Calculated properties

compound  symmetry  method  remark  result  measured
F1 Si1 Sn1  R-3m  r2SCAN+rVV10  -  magnetization M 0.00 μB per atom  -
Mg17 Mn3 O25 V5  Cm  r2SCAN+U  -  formation energy -2.73 eV atom⁻¹  -
T′-Nd2CuO4  I4/mmm  r2SCAN+U  4f moments left out  maximum on-site magnetic moment 0.56 Bohr magnetons; saturation magnetization 0.00 T; E(lowest non-FM order) − E(FM) -160.7 meV per magnetic atom  ordered moment = 1.3 μB (for Nd, roughly, at 0.4 K, by neutron scattering, on a single crystal)
NaFe2CrOF8  Pnma  r2SCAN+U  -  shear modulus 42 GPa; Young's modulus 98 GPa  -